Calculated properties

Measurements on MoSb2O6 (P-1) find a volume of 14.05 Å³/atom (diffraction). MoSb2O6 (#12) was studied in r2SCAN+rVV10, where its volume equals 13 Å³ per atom.
Within HSE06, KCa2LaF8 (I4/mmm) is found to have a theoretical least direct gap of 8.94 eV, a density of 3.71 g/cm³ and an energy above competing phases of 31 meV/atom.
The (112) surface of Ru2Ge3 (P-4c2) was studied in PET-MAD, where its adsorption energy of whole H2S by a learned potential, which relaxed the structures equals -1.43 eV.
the Zn15PbGe16As8P24 (1-10) surface (#1) was studied in r2SCAN (remark: may be polar), where its surface energy equals 0.8 J/m².
Within PBEsol, the Zr4GaN2 (10-13) surface (#194) is found to have a work function of 3.8 eV.
In experiments on MgGeP2 (sphalerite, F-43m), the band gap is 2.0 eV. MgGeP2 (#122) was studied in DD-RSH-CAM with spin-orbit coupling, where its theoretical band gap equals 2.2 eV.
The (100) surface of SnSe3 (P21/m) was studied in r2SCAN+rVV10, where its surface energy equals 0.3 J/m².
Within r2SCAN+rVV10, Y6Tl3O2 (#139) is found to have a net moment of 0.0 μB per atom.
Within r2SCAN, Na2ReO3 (#193) is found to have a net moment of 0.0 μB per atom.
Within r2SCAN+rVV10, against HSE06's band edges, Mn incorporated on the Ga sublattice (Mn_Ga) in AgMg2GaTe4 (#121) is found to have a defect's acceptor level, above the valence-band top of 0.58 eV and a defect's deepest level, from the nearer band edge of 0.58 eV.
the L12 Ni3Al (111) surface was studied in RPBE, where its adsorption energy of O by RPBE equals -0.056 eV.
LiMg6NiO8 (#139) was studied in r2SCAN+U, where its density equals 3.88 g/cm³.
Within HSE06, Tm2SnTe (#141) (remark: 4f moments left out) is found to have a net moment of 0.0 μB per atom.
Within r2SCAN, La3Co4Si4 (#71) is found to have a volume of 18 Å³ per atom.
the NaCu2S2 (10-11) surface (#164) was studied in RPBE, where its adsorption energy of H by RPBE equals -0.19 eV, its adsorption energy of Cl by RPBE equals 0.09 eV and its adsorption energy of H less that of Cl by RPBE equals -0.28 eV.
Within r2SCAN+rVV10, Mg3HgSe4 (P-43m) is found to have a net moment of 0.0 μB per atom.
Within r2SCAN+DMFT at 600 K with a fixed double counting, Mn2VGe (#225) (double counting: fixed, kelvin: 600) is found to have a magnetic ions' share of the states at the poorer edge of the gap by DMFT, taken as 0 if there is no gap or a wide band sets it of 0.00 %.
Within HSE06, NaCa2GeO4F (#62) is found to have a theoretical least direct gap of 5.76 eV, a density of 3.44 g/cm³ and an energy above competing phases of 8 meV/atom.
Cu2CdGeTe2S2 (#5) was studied in derived from HSE06, and from the study of doping limits (r2SCAN+rVV10, against HSE06's band edges), where its span between the two doping limits equals 0.64 eV.
Within r2SCAN+rVV10, Mg8Cd16Zn7CrSe32 (#5) is found to have a volume of 26 Å³ per atom.
Within HSE06, ZnIn2GeN4 (I-42m) is found to have a theoretical band gap of 1.6 eV.
the Pr2HoSi2 (100) surface (#127) was studied in r2SCAN, where its surface energy equals 1.2 J/m².
Within r2SCAN+rVV10, TlAuO2 (R-3m) is found to have an energy of formation of -0.5 eV per atom.
Within r2SCAN, Rh6AgIn5 (#65) is found to have an energy of formation of -0.4 eV per atom.